Computed values

Crystal  Space group  Case  Theory  Remark  Result  observed
SrCaAuN  Cmcm  -  HSE  doubtful: it includes the strain energy of another functional's geometry  formation energy from the elements -0.69 eV atom⁻¹  -
Na4NiTeO6  P-1  -  r2SCAN+rVV10  -  maximum local spin moment 1.664 μB  -
(11-20)-oriented Y2GaTe surface  R-3m  10.1 Å thin film  PET-OMAD-S (machine-learned potential)  -  surface energy γ 1.03 J m⁻²  -
Cs2SrCdCl6  Fm-3m  neutral Sr interstitial, 30-atom cell  HSE  doubtful: the moment doesn't fit the electron count, so bands are partly filled on this k-mesh  computed largest eigenvalue gap in the neighborhood of the Fermi level 4.447 eV; computed HOMO-LUMO energy gap ΔEHL 0.000 eV; cell spin magnetic moment 1.5 μB; maximum local spin moment 0.279 μB  -
Ti2PSe2  R-3m  2D form, 1-layer slab  LDA (VWN)  -  computed VBM–CBM gap 0.00 eV  -
PtPd9Bi2  P4/mmm  neutral Bi_{i}, 24-atom supercell  HSE  -  DOS near EF (about ±0.4 eV) 0.474 states/eV per atom  -
(110)-oriented Cs2LiFeCl6 surface  Fm-3m  7.1 Å thin film  r²SCAN  not the ground state  maximum local spin moment 4.005 μB  -
TiNb2Mo  Fm-3m  -  PET-OMAD-S (machine-learned potential)  -  polycrystalline longitudinal sound velocity 4.931 km/s; polycrystalline transverse sound velocity 1.972 km/s; elastic Debye temperature θD 261.6 K  TiNb2Mo (alloy, Im-3m): Debye temperature = 322 K (calorimetric, T^3 term of low-temperature heat capacity)
TaNb2MoAs4  P1  -  PET-MAD-S 1.6 (machine-learned potential)  -  polycrystalline transverse sound velocity 3.160 km/s; elastic Debye temperature θD 405.3 K  -
CaAg4P2  Cmmm  -  HSE  -  K0 81 GPa  -
platinum silicide  -  (100)-oriented slab, thickness: approx. 8 Å  GGA-PBEsol  -  DOS near EF (about ±0.2 eV) 0.356 states/eV per atom  -
(100)-oriented ScSbTe surface  Pnma  15.0 Å thin film  r²SCAN  -  work function 4.84 eV  -
HfTa2MoC4  I-4m2  Sn_{Ta} (site 1 of 2), 6.25% Sn doping  r²SCAN  -  DOS near EF (about ±0.4 eV) 0.335 states/eV per atom  -
BaSrGa4O8  Imm2  Zn_{Ga}, 1 in every 8 substituted  r2SCAN+rVV10  -  cell spin magnetic moment 1 μB; maximum local spin moment 0.367 μB  -
TiRhCuSn  F-43m  -  GGA-PBEsol  -  lowest zone-centre optic mode frequency (negative when imaginary) 107.5 cm^-1  -
(0001)-oriented MgPd4Sn2 surface  R-3m  7.2 Å thin film  HSE  doubtful: it includes the strain energy of another functional's geometry  surface energy γ 0.62 J m⁻²  -
WIr2Ga  P4/mmm  -  r2SCAN+SOC  -  DOS near EF (about ±0.2 eV) 0.335 states/eV per atom; avg. Fermi velocity vF 6.758 10⁵ m/s  -
(010)-oriented MgY3Ir3Zn2 surface  Amm2  12.2 Å thin film  SG4  -  DOS near EF (about ±0.2 eV) 0.423 states/eV per atom  -
digallium pentatelluride  Cmc21  2D form, number of layers: 2  DFT-LDA  doubtful  ionization potential 4.78 eV  -
HfZr5RuS  P1  -  PET-OMat-S (machine-learned potential)  -  polycrystalline transverse sound velocity 2.394 km/s; elastic Debye temperature θD 289.1 K  -
(110)-oriented Ti2Ga3 surface  P4/m  13.2 Å thin film  r²SCAN  -  ⟨dNN⟩ 2.653 Å; film thickness t from the outermost nuclear positions 12.24 Å; shortest interatomic contact 2.610 Å  -
AuTlS2  P4/mbm  (100) surface, 3.7 Å film  HSE  -  surface energy γ 0.15 J m⁻²  -
Ag2CuTiS4  I-42m  Sc_{Ti}, 1 in every 4 substituted  r²SCAN  -  lattice parameter a 5.481 Å; cell length c 11.38 Å; average bond length at the dopant site (4 nearest neighbors) 2.437 Å; ΔV_atom/V_atom 1.000 %  -
ZrTi3C3N  R3m  neutral V_{Ti} (site 3 of 3), 32-atom supercell, referenced to the pure elements  r²SCAN  -  defect formation energy 7.10 eV  -
FePdNi2Pt  P1  -  PET-OMat-S (machine-learned potential)  -  polycrystalline transverse sound velocity 2.437 km/s; elastic Debye temperature θD 344.5 K  -
Ba2PbSc4O9  R-3m  -  MACE-MPA-0+D3(BJ) (machine-learned potential)  -  elastic tensor component C44 49.56 GPa; maximum zone-centre phonon frequency ω_max of the modelled cell 717.3 cm^-1; VRH Poisson's ratio 0.280; polycrystalline longitudinal sound velocity 6.159 km/s; polycrystalline transverse sound velocity 3.405 km/s; elastic Debye temperature θD 464.5 K  -
MgHfN2  P3m1  -  SevenNet-l3i5 (machine-learned potential)  -  average volume per atom 12.6 Å3/atom  -
CaYPd6  P4/mmm  neutral Y vacancy, 32-atom cell, from the pure elements  HSE  doubtful: it includes the strain energy of another functional's geometry  defect formation energy 5.72 eV  -
In6P2As3Sb  P1  Si_{P} (site 1 of 2), 1 in every 4 substituted  HSE  -  computed largest eigenvalue gap in the neighborhood of the Fermi level 0.213 eV; computed HOMO-LUMO energy gap ΔEHL 0.000 eV  -
(100)-oriented SrRh2Zn2 surface  I4/mmm  8.5 Å thin film  HSE  -  work function 3.63 eV  -
ordered Pd4Se0.5S0.5  P-4  -  PBEsol+DMFT  -  maximum long-time d-shell magnetic moment in the paramagnetic phase 0.032 μB; maximum equal-time d-shell moment 0.705 μB; ratio of the quasiparticle effective mass to the band mass 1.087  -
IrCoGe4  P4/mmm  (101) surface, 6.6 Å film  MACE-MPA-0 (machine-learned potential)  -  surface energy γ 0.92 J m⁻²  -